Formula	Space group	Case	Method	Remark	Result	experiment
K2HgGeTe4	I-42m, #121	temperature: 300	hybrid DFT (HSE06)	-	lattice thermal conductivity along the most conductive direction at 300 K from the Boltzmann transport equation with HSE06 1.04 W m-1 K-1; average isotopically pure lattice thermal conductivity at 300 K (BTE, HSE06) 0.58 W m-1 K-1; HSE06-BTE ratio of four-phonon to total scattering for heat-conducting modes at T = 300 K 18.2 %; phonon MFP at 50% of cumulative κL at 300 K from the HSE06 Boltzmann transport equation 10.0 nm; HSE06 lattice thermal conductivity in the a direction at 300 K from the phonon BTE 0.35 W m-1 K-1; lattice thermal conductivity along the b axis at 300 K from the Boltzmann transport equation with HSE06 0.35 W m-1 K-1	-
Mo2O3	Pbcn	temperature: 300	hybrid DFT (HSE06)	without scattering by spins	lattice thermal conductivity along the most conductive direction at 300 K from the Boltzmann transport equation with HSE06 11.89 W m-1 K-1; average isotopically pure lattice thermal conductivity at 300 K (BTE, HSE06) 11.57 W m-1 K-1; HSE06 lattice thermal conductivity in the a direction at 300 K from the phonon BTE 11.89 W m-1 K-1; lattice thermal conductivity along the b axis at 300 K from the Boltzmann transport equation with HSE06 10.70 W m-1 K-1; HSE06 lattice thermal conductivity κ_lat in the c direction at 300 K from the phonon Boltzmann equation 10.77 W m-1 K-1	-
K2Na9LiAl2As6	P1	temperature: 300	hybrid DFT (HSE06)	-	lattice thermal conductivity along the most conductive direction at 300 K from the Boltzmann transport equation with HSE06 0.63 W m-1 K-1; average isotopically pure lattice thermal conductivity at 300 K (BTE, HSE06) 0.56 W m-1 K-1; HSE06-BTE ratio of four-phonon to total scattering for heat-conducting modes at T = 300 K 17.1 %; phonon MFP at 50% of cumulative κL at 300 K from the HSE06 Boltzmann transport equation 8.9 nm; HSE06 lattice thermal conductivity in the a direction at 300 K from the phonon BTE 0.61 W m-1 K-1; lattice thermal conductivity along the b axis at 300 K from the Boltzmann transport equation with HSE06 0.59 W m-1 K-1	-
LaNdAl2O6	R32, #155	temperature: 300, grain: 20	hybrid DFT (HSE06)	-	lattice thermal conductivity along the most conductive direction at 300 K from the Boltzmann transport equation with HSE06 8.07 W m-1 K-1; average isotopically pure lattice thermal conductivity at 300 K (BTE, HSE06) 6.52 W m-1 K-1; HSE06-BTE ratio of four-phonon to total scattering for heat-conducting modes at T = 300 K 13.0 %; phonon MFP at 50% of cumulative κL at 300 K from the HSE06 Boltzmann transport equation 3.2 nm; HSE06 lattice thermal conductivity in the a direction at 300 K from the phonon BTE 5.72 W m-1 K-1; lattice thermal conductivity along the b axis at 300 K from the Boltzmann transport equation with HSE06 5.72 W m-1 K-1	-
SrSe3	P-42_1m, #113	temperature: 300	hybrid DFT (HSE06)	-	lattice thermal conductivity along the most conductive direction at 300 K from the Boltzmann transport equation with HSE06 0.82 W m-1 K-1; average isotopically pure lattice thermal conductivity at 300 K (BTE, HSE06) 0.81 W m-1 K-1; HSE06-BTE ratio of four-phonon to total scattering for heat-conducting modes at T = 300 K 10.4 %; phonon MFP at 50% of cumulative κL at 300 K from the HSE06 Boltzmann transport equation 7.0 nm; HSE06 lattice thermal conductivity in the a direction at 300 K from the phonon BTE 0.82 W m-1 K-1; lattice thermal conductivity along the b axis at 300 K from the Boltzmann transport equation with HSE06 0.82 W m-1 K-1	-
RhNbO4	I41md	temperature: 300	hybrid DFT (HSE06)	-	lattice thermal conductivity along the most conductive direction at 300 K from the Boltzmann transport equation with HSE06 11.26 W m-1 K-1; average isotopically pure lattice thermal conductivity at 300 K (BTE, HSE06) 10.79 W m-1 K-1; HSE06-BTE ratio of four-phonon to total scattering for heat-conducting modes at T = 300 K 8.4 %; phonon MFP at 50% of cumulative κL at 300 K from the HSE06 Boltzmann transport equation 62.4 nm; HSE06 lattice thermal conductivity in the a direction at 300 K from the phonon BTE 11.26 W m-1 K-1; lattice thermal conductivity along the b axis at 300 K from the Boltzmann transport equation with HSE06 11.26 W m-1 K-1	-
ScGaO3	I-4m2, #119	temperature: 300	hybrid DFT (HSE06)	-	lattice thermal conductivity along the most conductive direction at 300 K from the Boltzmann transport equation with HSE06 29.96 W m-1 K-1; average isotopically pure lattice thermal conductivity at 300 K (BTE, HSE06) 25.34 W m-1 K-1; HSE06-BTE ratio of four-phonon to total scattering for heat-conducting modes at T = 300 K 6.7 %; phonon MFP at 50% of cumulative κL at 300 K from the HSE06 Boltzmann transport equation 35.5 nm; HSE06 lattice thermal conductivity in the a direction at 300 K from the phonon BTE 29.96 W m-1 K-1; lattice thermal conductivity along the b axis at 300 K from the Boltzmann transport equation with HSE06 29.96 W m-1 K-1	-
NbSbO5	P21/c	-	hybrid DFT (HSE06)	-	lattice thermal conductivity along the most conductive direction at 300 K from the Boltzmann transport equation with HSE06 16.78 W m-1 K-1	-
LiAlGeSi6As2	P3m1, #156	temperature: 300	hybrid DFT (HSE06)	-	lattice thermal conductivity along the most conductive direction at 300 K from the Boltzmann transport equation with HSE06 36.98 W m-1 K-1; average isotopically pure lattice thermal conductivity at 300 K (BTE, HSE06) 27.11 W m-1 K-1; HSE06-BTE ratio of four-phonon to total scattering for heat-conducting modes at T = 300 K 8.9 %; phonon MFP at 50% of cumulative κL at 300 K from the HSE06 Boltzmann transport equation 90.7 nm; HSE06 lattice thermal conductivity in the a direction at 300 K from the phonon BTE 36.98 W m-1 K-1; lattice thermal conductivity along the b axis at 300 K from the Boltzmann transport equation with HSE06 36.98 W m-1 K-1	-
Hf2ZrN4	Cmcm	temperature: 300	hybrid DFT (HSE06)	-	lattice thermal conductivity along the most conductive direction at 300 K from the Boltzmann transport equation with HSE06 19.21 W m-1 K-1; average isotopically pure lattice thermal conductivity at 300 K (BTE, HSE06) 12.36 W m-1 K-1; HSE06-BTE ratio of four-phonon to total scattering for heat-conducting modes at T = 300 K 11.8 %; phonon MFP at 50% of cumulative κL at 300 K from the HSE06 Boltzmann transport equation 17.5 nm; HSE06 lattice thermal conductivity in the a direction at 300 K from the phonon BTE 19.21 W m-1 K-1; lattice thermal conductivity along the b axis at 300 K from the Boltzmann transport equation with HSE06 9.69 W m-1 K-1	-
PtTiO4	Cmmm, #65	temperature: 300	hybrid DFT (HSE06)	-	lattice thermal conductivity along the most conductive direction at 300 K from the Boltzmann transport equation with HSE06 41.96 W m-1 K-1; average isotopically pure lattice thermal conductivity at 300 K (BTE, HSE06) 22.82 W m-1 K-1; HSE06-BTE ratio of four-phonon to total scattering for heat-conducting modes at T = 300 K 11.9 %; phonon MFP at 50% of cumulative κL at 300 K from the HSE06 Boltzmann transport equation 48.9 nm; HSE06 lattice thermal conductivity in the a direction at 300 K from the phonon BTE 12.26 W m-1 K-1; lattice thermal conductivity along the b axis at 300 K from the Boltzmann transport equation with HSE06 13.78 W m-1 K-1	-
potassium tantalate (KTaO3)	Pm-3m, #221	temperature: 300	hybrid DFT (HSE06)	-	lattice thermal conductivity along the most conductive direction at 300 K from the Boltzmann transport equation with HSE06 6.43 W m-1 K-1; average isotopically pure lattice thermal conductivity at 300 K (BTE, HSE06) 6.46 W m-1 K-1; HSE06-BTE ratio of four-phonon to total scattering for heat-conducting modes at T = 300 K 31.8 %; phonon MFP at 50% of cumulative κL at 300 K from the HSE06 Boltzmann transport equation 3.5 nm; HSE06 lattice thermal conductivity in the a direction at 300 K from the phonon BTE 6.43 W m-1 K-1; lattice thermal conductivity along the b axis at 300 K from the Boltzmann transport equation with HSE06 6.43 W m-1 K-1	thermal conductivity = 13.1 W/(m K) (300 K)
Al2Si2O7	C2/c, #15	temperature: 300	hybrid DFT (HSE06)	-	lattice thermal conductivity along the most conductive direction at 300 K from the Boltzmann transport equation with HSE06 24.19 W m-1 K-1; average isotopically pure lattice thermal conductivity at 300 K (BTE, HSE06) 22.06 W m-1 K-1; HSE06-BTE ratio of four-phonon to total scattering for heat-conducting modes at T = 300 K 7.7 %; phonon MFP at 50% of cumulative κL at 300 K from the HSE06 Boltzmann transport equation 148.8 nm; HSE06 lattice thermal conductivity in the a direction at 300 K from the phonon BTE 21.52 W m-1 K-1; lattice thermal conductivity along the b axis at 300 K from the Boltzmann transport equation with HSE06 20.29 W m-1 K-1	-
Ba3LaLu2ScO9	I4mm, #107	-	hybrid DFT (HSE06)	-	lattice thermal conductivity along the most conductive direction at 300 K from the Boltzmann transport equation with HSE06 2.48 W m-1 K-1	-
B6O	R-3m	temperature: 300, grain: 20	hybrid DFT (HSE06)	-	lattice thermal conductivity along the most conductive direction at 300 K from the Boltzmann transport equation with HSE06 290.47 W m-1 K-1; average isotopically pure lattice thermal conductivity at 300 K (BTE, HSE06) 306.10 W m-1 K-1; HSE06-BTE ratio of four-phonon to total scattering for heat-conducting modes at T = 300 K 0.8 %; phonon MFP at 50% of cumulative κL at 300 K from the HSE06 Boltzmann transport equation 810.7 nm; HSE06 lattice thermal conductivity in the a direction at 300 K from the phonon BTE 290.47 W m-1 K-1; lattice thermal conductivity along the b axis at 300 K from the Boltzmann transport equation with HSE06 290.47 W m-1 K-1	-
Pt2GeO6	Pnnm, #58	temperature: 300	hybrid DFT (HSE06)	-	lattice thermal conductivity along the most conductive direction at 300 K from the Boltzmann transport equation with HSE06 46.87 W m-1 K-1; average isotopically pure lattice thermal conductivity at 300 K (BTE, HSE06) 36.29 W m-1 K-1; HSE06-BTE ratio of four-phonon to total scattering for heat-conducting modes at T = 300 K 12.1 %; phonon MFP at 50% of cumulative κL at 300 K from the HSE06 Boltzmann transport equation 71.5 nm; HSE06 lattice thermal conductivity in the a direction at 300 K from the phonon BTE 29.82 W m-1 K-1; lattice thermal conductivity along the b axis at 300 K from the Boltzmann transport equation with HSE06 29.82 W m-1 K-1	-
PtSe	P4_2/mmc, #131	temperature: 300	hybrid DFT (HSE06)	-	lattice thermal conductivity along the most conductive direction at 300 K from the Boltzmann transport equation with HSE06 50.53 W m-1 K-1; average isotopically pure lattice thermal conductivity at 300 K (BTE, HSE06) 49.97 W m-1 K-1; HSE06-BTE ratio of four-phonon to total scattering for heat-conducting modes at T = 300 K 7.9 %; phonon MFP at 50% of cumulative κL at 300 K from the HSE06 Boltzmann transport equation 220.7 nm; HSE06 lattice thermal conductivity in the a direction at 300 K from the phonon BTE 50.53 W m-1 K-1; lattice thermal conductivity along the b axis at 300 K from the Boltzmann transport equation with HSE06 50.53 W m-1 K-1	-
PdPtS2	Pmmm, #47	temperature: 300	hybrid DFT (HSE06)	-	lattice thermal conductivity along the most conductive direction at 300 K from the Boltzmann transport equation with HSE06 87.59 W m-1 K-1; average isotopically pure lattice thermal conductivity at 300 K (BTE, HSE06) 74.08 W m-1 K-1; HSE06-BTE ratio of four-phonon to total scattering for heat-conducting modes at T = 300 K 8.0 %; phonon MFP at 50% of cumulative κL at 300 K from the HSE06 Boltzmann transport equation 182.4 nm; HSE06 lattice thermal conductivity in the a direction at 300 K from the phonon BTE 57.32 W m-1 K-1; lattice thermal conductivity along the b axis at 300 K from the Boltzmann transport equation with HSE06 87.59 W m-1 K-1	-
LiCoSiO4	P4122	temperature: 300	hybrid DFT (HSE06)	-	lattice thermal conductivity along the most conductive direction at 300 K from the Boltzmann transport equation with HSE06 46.89 W m-1 K-1; average isotopically pure lattice thermal conductivity at 300 K (BTE, HSE06) 47.57 W m-1 K-1; HSE06-BTE ratio of four-phonon to total scattering for heat-conducting modes at T = 300 K 1.3 %; phonon MFP at 50% of cumulative κL at 300 K from the HSE06 Boltzmann transport equation 158.4 nm; HSE06 lattice thermal conductivity in the a direction at 300 K from the phonon BTE 46.89 W m-1 K-1; lattice thermal conductivity along the b axis at 300 K from the Boltzmann transport equation with HSE06 46.89 W m-1 K-1	-
ZnSnTeO6	P4_2nm, #102	temperature: 300	hybrid DFT (HSE06)	-	lattice thermal conductivity along the most conductive direction at 300 K from the Boltzmann transport equation with HSE06 14.54 W m-1 K-1; average isotopically pure lattice thermal conductivity at 300 K (BTE, HSE06) 14.73 W m-1 K-1; HSE06-BTE ratio of four-phonon to total scattering for heat-conducting modes at T = 300 K 6.0 %; phonon MFP at 50% of cumulative κL at 300 K from the HSE06 Boltzmann transport equation 59.1 nm; HSE06 lattice thermal conductivity in the a direction at 300 K from the phonon BTE 14.21 W m-1 K-1; lattice thermal conductivity along the b axis at 300 K from the Boltzmann transport equation with HSE06 14.21 W m-1 K-1	-
HfZrTa2O9	C2/m, #12	-	hybrid DFT (HSE06)	-	lattice thermal conductivity along the most conductive direction at 300 K from the Boltzmann transport equation with HSE06 6.61 W m-1 K-1	-
YSc2N3	P-3m1, #164	-	hybrid DFT (HSE06)	-	lattice thermal conductivity along the most conductive direction at 300 K from the Boltzmann transport equation with HSE06 16.77 W m-1 K-1; ΔκL/κL from natural to isotopically pure composition (HSE06, 300 K) 0 %	-
LiGeBS4	I-4, #82	temperature: 300, grain: 20	hybrid DFT (HSE06)	-	lattice thermal conductivity along the most conductive direction at 300 K from the Boltzmann transport equation with HSE06 14.12 W m-1 K-1; average isotopically pure lattice thermal conductivity at 300 K (BTE, HSE06) 12.52 W m-1 K-1; HSE06-BTE ratio of four-phonon to total scattering for heat-conducting modes at T = 300 K 8.0 %; phonon MFP at 50% of cumulative κL at 300 K from the HSE06 Boltzmann transport equation 81.2 nm; HSE06 lattice thermal conductivity in the a direction at 300 K from the phonon BTE 11.29 W m-1 K-1; lattice thermal conductivity along the b axis at 300 K from the Boltzmann transport equation with HSE06 11.29 W m-1 K-1	-
Cu2CdPtO4	Cmmm, #65	temperature: 300	hybrid DFT (HSE06)	without scattering by spins, k-mesh untested	lattice thermal conductivity along the most conductive direction at 300 K from the Boltzmann transport equation with HSE06 27.73 W m-1 K-1; average isotopically pure lattice thermal conductivity at 300 K (BTE, HSE06) 23.47 W m-1 K-1; HSE06 lattice thermal conductivity in the a direction at 300 K from the phonon BTE 27.73 W m-1 K-1; lattice thermal conductivity along the b axis at 300 K from the Boltzmann transport equation with HSE06 24.37 W m-1 K-1; HSE06 lattice thermal conductivity κ_lat in the c direction at 300 K from the phonon Boltzmann equation 16.77 W m-1 K-1	-